Calculated properties

Q: What does PET-OMAD-S (machine-learned potential) give for Ca₂Mg₂AsSe₂Cl (space group Imm2, No. 44)?
A: The Voigt–Reuss–Hill shear modulus is 29.62 GPa, the Hill-averaged Young's modulus is 73.43 GPa, the highest Γ-point phonon frequency of the simulation cell is 277.1 cm⁻¹, the excess enthalpy over a mechanical mixture of I4/mmm Ca₄AsSe₂Cl and I4/mmm Mg₄AsSe₂Cl is 28.34 meV atom⁻¹, the Hill-averaged Poisson ratio is 0.240 and the longitudinal wave velocity of the polycrystalline aggregate is 4.903 km/s.

Task: estimate the DFT (r2SCAN) result for CrNi2Ag (space group P4/mmm) (at 2.5 GPa).
Answer: relative volume change -1.280 %

Task: estimate the DFT (r2SCAN) result for BaLa₂Cd (space group P4mm, No. 99).
Answer: ρλ along the c-axis 25.45 10⁻¹⁶ Ω m²

Q: What does DFT (PBEsol) give for ordered In₀.₅Ga₀.₅Y₂N₃ (space group Cm, No. 8) (remark: doubtful)?
A: The mean high-frequency relative permittivity is 7.160 and the static refractive index n(0) averaged over directions is 2.676.

Q: What does r²SCAN+D3(BJ) give for Sn₄S₅ (space group I4/m, No. 87) (+2.4% biaxial strain in (110), no Poisson relaxation)?
A: The average DOS within approximately ±0.2 eV of the Fermi level is 0.412 states/eV per atom, the energy difference ΔE with respect to the unstrained lattice is 10.35 meV atom⁻¹ and the mean biaxial stress (tension positive) is 2.666 GPa.

Task: estimate the hybrid DFT (HSE06) result for V₅Ru (space group Cmmm, No. 65) (remark: without LO-TO splitting).
Answer: highest phonon wavenumber at q = 0 (without LO–TO splitting) 318 cm⁻¹

Task: estimate the DFT (PBEsol) result for TaNbRh4Al6 (space group I4/mmm).
Answer: volume 14 Å³/atom

Q: What does PET-OMat-S (machine-learned potential) give for AuInS₂ (space group P-4m2, No. 115)?
A: The heat of formation is -0.3 eV/atom.

Task: estimate the SOGGA11 result for ordered AuAlS₀.₅Se₁.₅ (space group C2, No. 5) (remark: doubtful: it relaxed to a cell whose proportions differ from the given one's by over 8%).
Answer: volume 30 Å³/atom

Task: estimate the PBE0 result for NaICl₂ (space group C2/c, No. 15) (+1% isotropic strain within the (001) plane) (remark: without LO-TO splitting).
Answer: highest phonon wavenumber at q = 0 (without LO–TO splitting) 272 cm⁻¹

Task: estimate the DFT (r2SCAN) result for B₂PSb (space group P-4m2, No. 115) (in the unit cell of B₂PAs).
Answer: lowest Γ-point phonon frequency excluding acoustic modes (imaginary reported as negative) 206.8 cm⁻¹

Q: What does DFT-LDA give for ordered In₀.₇₅Ga₀.₂₅P (space group Amm2, No. 38) (remark: doubtful: it includes the strain energy of another functional's geometry)?
A: The heat of formation is -0.2 eV/atom.

Q: What does DFT (r2SCAN) give for AgGaSe₂O₈ (space group C2/m, No. 12) (-1% isotropic strain within the (001) plane)?
A: The volume is 13 Å³/atom.

Q: What does DFT (r2SCAN) give for InAl₅As₃P₃ (space group P3m1, No. 156)?
A: The lowest Γ-point phonon frequency excluding acoustic modes (imaginary reported as negative) is 40.71 cm⁻¹.

Q: What does hybrid DFT (HSE06) give for ordered Ga₂SnTe₀.₅S₀.₅ (space group I-4, No. 82)?
A: The density is 5.089 g cm⁻³, the average nearest-neighbour interatomic distance is 2.554 angstrom, the a-axis length is 6.026 angstrom, the unit-cell parameter c is 12.15 angstrom, the average nearest-neighbor distance around Te (CN = 4) is 2.736 angstrom and the average nearest-neighbor distance around S (CN = 4) is 2.488 angstrom.

Task: estimate the DFT (r2SCAN) result for ordered In₀.₅Al₀.₂₅Ga₀.₂₅Te₀.₅Se₀.₅ (space group P1, No. 1).
Answer: electron band mass 0.31 mₑ

Task: estimate the hybrid DFT (HSE06) result for Ti₃Ir₂CoAl₃ (space group P-62m, No. 189) (remark: without LO-TO splitting).
Answer: highest phonon wavenumber at q = 0 (without LO–TO splitting) 395 cm⁻¹

Q: What does revTPSS give for Ta4Pd (space group I4/mmm)?
A: The average DOS within approximately ±0.2 eV of the Fermi level is 0.997 states/eV per atom.

Task: estimate the hybrid DFT (HSE06) result for Ta₃VPt₄ (space group I4/mmm, No. 139).
Answer: volume 16 Å³/atom

Task: estimate the DFT (r2SCAN) result for Ag4Cd2Si2Se7S (space group Pm).
Answer: mh* (harmonic average over directions) 0.553 mₑ, highest Γ-point phonon frequency of the simulation cell 478.0 cm⁻¹ and excess enthalpy over a mechanical mixture of Pmn21 Ag₂CdSiS₄ and Pmn21 Ag₂CdSiSe₄ -0.738 meV atom⁻¹

Task: estimate the DFT (PBEsol) result for CaCu3Ge (space group P4mm).
Answer: bulk modulus 85 GPa

Task: estimate the hybrid DFT (HSE06) result for ordered Hf₀.₅Ti₁.₅RuPtSb₂ (space group C2, No. 5).
Answer: density 9.930 g cm⁻³, average nearest-neighbour interatomic distance 2.635 angstrom, a-axis length 13.75 angstrom, b 6.171 angstrom, unit-cell parameter c 6.174 angstrom and β (conventional cell) 116.6 degrees

Q: What does r²SCAN-L give for MgYSn₂ (space group P4/mmm, No. 123)?
A: The average DOS within approximately ±0.2 eV of the Fermi level is 0.464 states/eV per atom and the ⟨vF⟩ is 6.988 10⁵ m/s.

Q: What does PET-OMat-S (machine-learned potential) give for LiZrPtIn (space group F-43m, No. 216)?
A: The lowest Γ-point phonon frequency excluding acoustic modes (imaginary reported as negative) is 140.6 cm⁻¹, the directionally averaged lattice thermal conductivity κL at 300 K is 7.673 W/(m·K) and the average κL at 300 K (isotopically pure) is 7.840 W/(m·K).

Q: What does PET-MAD-S 1.6 (machine-learned potential) give for In₆AsPS₄ (space group C2/m, No. 12)?
A: The lowest Γ-point phonon frequency excluding acoustic modes (imaginary reported as negative) is 24.13 cm⁻¹.

Task: estimate the MVS result for PbZnSnTe₃ (space group Imm2, No. 44) (in the unit cell of PbCdSnTe₃).
Answer: average DOS within approximately ±0.2 eV of the Fermi level 0.099 states/eV per atom

Task: estimate the r²SCAN+D3(BJ) result for C₂H₃AgClN (space group P2₁/m, No. 11) (under 6 GPa pressure).
Answer: a-axis length 3.447 angstrom, b 5.617 angstrom, unit-cell parameter c 8.879 angstrom, density 3.590 g cm⁻³, average nearest-neighbour interatomic distance 1.379 angstrom and distance from chlorine to the closest atom in its first coordination shell 2.364 angstrom

Task: estimate the optPBE-vdW result for CuSc4C2S (space group P-6m2).
Answer: average DOS within approximately ±0.2 eV of the Fermi level 0.491 states/eV per atom

Task: estimate the LDA+SOC result for MgSc2GeO6 (space group P-3m1) (+1.6% biaxial strain in the (0001) plane).
Answer: energy difference ΔE with respect to the unstrained lattice 3.529 meV atom⁻¹ and mean biaxial stress (tension positive) 3.138 GPa

Q: What does DFT (r2SCAN) give for Sr2PtCu3 (space group R-3m)?
A: The volume is 19 Å³/atom.

Q: What does DD-r²SCANH+SOC give for Lu₃CuO₆ (space group P-1, No. 2) (+3% [100] uniaxial strain, lateral dimensions fixed)?
A: The theoretical direct band gap is 2.743 eV.

Experimentally, Li0.5Ag0.5GaSe2 (alloy, I-42d) has a band gap of 2.2 eV.
Task: estimate the hybrid DFT (HSE06) result for LiAgGa₂Se₄ (space group I-42m, No. 121).
Answer: theoretical band gap Eg 1.7 eV